In experiments on unstrained MgCO3 (R-3c), the volume is 9.32 Å³/atom (diffraction). With PBE+D4, we obtain for magnesite (MgCO3) in R-3c (+0.5% biaxial strain in the (0001) plane) a volume per atom of 9.7 Å^3/atom.